Formula, Symmetry, Case, Method, Remark, Result, observed
MgIr2O6, P-421m, -, N12, -, density of electronic states g(E) within roughly 0.4 eV on either side of the Fermi level 0.591 states/eV per atom; energy per atom referenced to the P42/mnm atomic arrangement 72.65 meV atom⁻¹, -
Ba2BiTaO6, R-3, at 3 GPa, DFT-PBEsol, -, static dielectric constant ε0 62.3, -
AlCu2Pt2Ti3, "Pmm2, No. 25", -, DFT-PBEsol, -, theoretical density 9.743 g/cc; ⟨dNN⟩ 2.555 Å; a-axis length 4.426 Å; lattice parameter b 4.494 Å; cell parameter along the c axis 5.894 Å; mean bond length between the Pt site and its 14 nearest neighbours 2.834 Å, -
Sn2CoRhBa, "P4/nmm, No. 129", -, DFT-HSE06, -, computed bandgap energy 0.00 eV, -
NiMoV2, "P4/mmm, No. 123", at a pressure of 6 GPa, DFT-PBEsol, -, cell volume per atom 12.6 Å3/atom, -
SnSi3O6, "R-3, No. 148", -, MACE-MPA-0 (machine-learned potential), doubtful: it includes the strain energy of another functional's geometry, relative energy vs. the R3 ordering with 46% heteroatomic pairs 45.58 meV atom⁻¹, -
SnLa, "Pm-3m, No. 221", -, WC, without LO-TO splitting, highest-frequency Γ mode without LO–TO splitting 109 1/cm, -
NbCrBa2O6, "Fm-3m, No. 225", under uniaxial strain of +1.6% in the [111] direction, WC, not the ground state, electron band mass 0.56 m0, -
SnCr7, "I4/mmm, No. 139", -, DFT-r2SCAN, doubtful, net magnetic moment μ 0.42 μ_B/atom, -
Gd3SnO, Pm-3m, -, MACE-MPA-0 (machine-learned potential), -, cell volume per atom 23.0 Å3/atom, -
In2SnC, P63/mmc, -, DFT-PBEsol, -, lowest zone-center optical phonon frequency (negative if imaginary) 34.92 1/cm, -
CdCs2GeO4, "I-4, No. 82", -, rMGGAC, -, electron band mass 0.41 m0, -
In3AgNiRh, "Amm2, No. 38", "(001) biaxial strain, ε = -2%", DFT-r2SCAN, -, density of electronic states g(E) within roughly 0.2 eV on either side of the Fermi level 0.393 states/eV per atom; half-trace of the in-plane stress tensor (compression negative) -4.273 GPa, -
Bi8PtZnRh2, "I4/mmm, No. 139", -, HSE03, -, computed bandgap energy 0.00 eV, -
AlGaInTe3, "Cm, No. 8", -, rev-vdW-DF2, -, "computed direct gap Eg,dir 1.057 eV", -
B2AsBi, "R3m, No. 160", under uniaxial strain of +2% in the [11-20] direction, DFT-r2SCAN, doubtful: the gap is so narrow that the bands may be crossed or inverted, "computed direct gap Eg,dir 0.090 eV", -
Zn2GeSiN4, I-42m, -, PET-OMat-S (machine-learned potential), -, lowest zone-center optical phonon frequency (negative if imaginary) 175.8 1/cm, -
C24H56BiI9N4, P-1, -, DD-RSH-CAM, -, computed bandgap energy 3.93 eV, optical gap 1.58 eV (absorption onset)
NiMo2W, "P4/mmm, No. 123", -, EAM (force field), -, lowest zone-center optical phonon frequency (negative if imaginary) 118.5 1/cm, -
Li9BiSb2, Immm, -0.75% biaxial strain in the (001) plane, DFT (LDA), doubtful, electron band mass 0.37 m0, -
Nb2CN, "P-3m1, No. 164", -, WC, -, density of electronic states g(E) within roughly 0.4 eV on either side of the Fermi level 0.404 states/eV per atom, -
dry ice (CO2), -, at a pressure of 2 GPa, rVV10, -, "computed direct gap Eg,dir 6.675 eV", -
FeCsI2Br, "C2/m, No. 12", parallel (FM) spin order, DFT-HSE06, -, net magnetic moment μ 0.80 μ_B/atom, -
SnNiLuLi, "F-43m, No. 216", -, EV93, -, directional harmonic mean hole mass ⟨1/mh*⟩⁻¹ 0.270 m0, -
FeLuSi, "P4/nmm, No. 129", -, DFT-PBEsol, -, cell volume per atom 16.2 Å3/atom, -
Al2Co4NbTa, "P4/mmm, No. 123", -, DFT-PBEsol, doubtful, spin polarization near the Fermi level 25.96 %, -
BiS, "P-3m1, No. 164", "[1-100], [0001] shear strain component = +2.4%", rev-vdW-DF2, -, computed bandgap energy 0.00 eV, -
Cd4SSe3, Pmm2, -, TASK, -, directional harmonic mean hole mass ⟨1/mh*⟩⁻¹ 0.358 m0, -
InB3NP3, "Pm, No. 6", -, DFT-PBEsol, -, R(589 nm) 36.30 %; 193 nm refractive index 1.577; imaginary part of the refractive index at 193 nm 2.242, -
PtSn2HfS8, "P2/m, No. 10", in the unit cell of HfSn2PtSe8, rev-vdW-DF2, doubtful, electron band mass 0.84 m0, -
Cu3K2RbAs2, "R-3m, No. 166", -, PET-MAD-S 1.6 (machine-learned potential), -, bulk modulus K 28 GPa, -
PdPtFe5Mn, "Amm2, No. 38", -, GAM, doubtful: it relaxed to a cell whose proportions differ from the given one's by over 8%, formation energy per atom -0.08 eV per atom, -